DFT results

| formula | space group | case | experiment | functional | remark | top zone-centre optical mode [cm^-1] |
|---|---|---|---|---|---|---|
| CaCdF4 (calcium cadmium fluoride) | P4/mmm | +1.6% biaxial strain parallel to (100), zero out-of-plane strain | - | PBE | without LO-TO splitting | 360 |
| NbGe3 (niobium germanide) | Pm-3n | - | - | PET-OMat-S (machine-learned potential) | without LO-TO splitting | 256 |
| NbRu2Al intermetallic | P4/mmm | +4.5% [110]/[001] shear strain | - | revPBE | without LO-TO splitting | 368 |
| tantalum phosphide | P-6m2 | under biaxial strain of +2.4% in the (0001) plane | unstrained TaP (non-centrosymmetric body-centred tetragonal (NbAs type), I41md): highest zone-centre phonon 410.9 cm⁻¹ (single crystal, 300 K, polarized micro-Raman) | PBEsol | without LO-TO splitting | 362 |
| ordered In0.5Al0.5Sb | P-4m2 | - | - | r2SCAN | without LO-TO splitting | 312 |
| rock-salt ZrC | Fm-3m | - | zone-centre TO phonon 13 THz (zone-centre optical mode, TO and LO not distinguished) | PET-OMat-S (machine-learned potential) | without LO-TO splitting | 360 |
| Sn5Si6 (tin silicide) | C2/c | - | - | PET-OMat-S (machine-learned potential) | without LO-TO splitting | 351 |
| ordered Al1.5Ga0.5O3 | R3 | at a pressure of 8 GPa | - | PBEsol | without LO-TO splitting | 754 |
| LiAgCl2 (lithium silver chloride) | P4/mmm | - | - | PBEsol | without LO-TO splitting | 210 |
| GaP | P63mc | on the lattice of InP | unstrained GaP (zinc blende, F-43m): highest zone-centre phonon 367 cm⁻¹ (Raman spectroscopy) | PBE | without LO-TO splitting | 264 |
| MnPdNi6 | P4/mmm | - | - | MACE-MPA-0 (machine-learned potential) | without LO-TO splitting | 243 |
| titanium mononitride | - | +1.5% uniaxial strain parallel to [001] | - | PBE | without LO-TO splitting | 510 |
| Y2GaInN4 | R3m | - | - | PBEsol | without LO-TO splitting | 587 |
| BCT-zinc(II) oxide | - | at a pressure of 4.5 GPa | ZnO (P63mc): highest zone-centre phonon 552 cm⁻¹ (the silent B1 mode, at 10 K, by inelastic neutron scattering, on a single crystal) | PBEsol | without LO-TO splitting | 593 |
| Sn4Ge3Si5 | Cm | - | - | SevenNet-l3i5 (machine-learned potential) | without LO-TO splitting | 389 |
| CuLuAsI | P3m1 | - | - | PET-OMat-S+D3(BJ) (machine-learned potential) | without LO-TO splitting | 258 |
| SnO2 | I-42d | - | SnO2 (rutile, P42/mnm): highest zone-centre phonon 776 cm⁻¹ (B2g Raman) | r²SCAN+D3(BJ)-ATM | without LO-TO splitting | 826 |
| Sb2Se2Te | R-3m | +1% biaxial strain in the (0001) plane | - | PET-MAD-S 1.6+D3(BJ) (machine-learned potential) | without LO-TO splitting | 202 |
| W2MoSi6 (tungsten molybdenum silicide) | C222 | - | - | PBEsol | without LO-TO splitting | 421 |
| CsCl-type cobalt aluminide | - | under biaxial strain of +1% in the (110) plane | - | PBE | without LO-TO splitting | 328 |
| Pb3HfTiO7 (lead hafnium titanium oxide) | I4mm | - | - | MACE-MPA-0 (machine-learned potential) | without LO-TO splitting | 660 |
| ZrWC (zirconium tungsten carbide) | P3m1 | - | - | PET-OMat-S (machine-learned potential) | without LO-TO splitting | 607 |
| La2ScTiO6 (lanthanum scandium titanium oxide) | P4/mmm | - | - | MACE-MPA-0 (machine-learned potential) | without LO-TO splitting | 690 |
| ordered Mg0.5Cd0.5S | P4/mmm | - | - | PBEsol | without LO-TO splitting | 274 |
| Mg6SSe3Te2 | P3m1 | - | - | PET-OMat-S+D3(BJ) (machine-learned potential) | without LO-TO splitting | 381 |
| Nb3GeS4O | P-6m2 | - | - | CHGNet 0.3.0 (machine-learned potential) | without LO-TO splitting | 935 |
| LaRu3Si2 | P6/mmm | +3% uniaxial strain along [0001], other dimensions held | - | MACE-MPA-0 (machine-learned potential) | without LO-TO splitting | 348 |
| Ti2N2FBr | Pmm2 | - | - | PBE+D3(BJ) | without LO-TO splitting | 639 |
| Ni6MoSi6 (nickel molybdenum silicide) | P6/mmm | under biaxial strain of +2.4% in the (0001) plane | - | r2SCAN | without LO-TO splitting | 479 |
| phosphorus | Cmce | under biaxial strain of +1% in the (010) plane | unstrained P (orthorhombic A17 black phosphorus, Cmce): highest zone-centre phonon 467 cm⁻¹ (Raman) | LDA | without LO-TO splitting | 448 |
| Pb2ZnS3 (lead zinc sulfide) | P3m1 | - | - | PBE | without LO-TO splitting | 284 |
| Hf3TiSe8 | Pmm2 | - | - | MACE-MPA-0 (machine-learned potential) | without LO-TO splitting | 278 |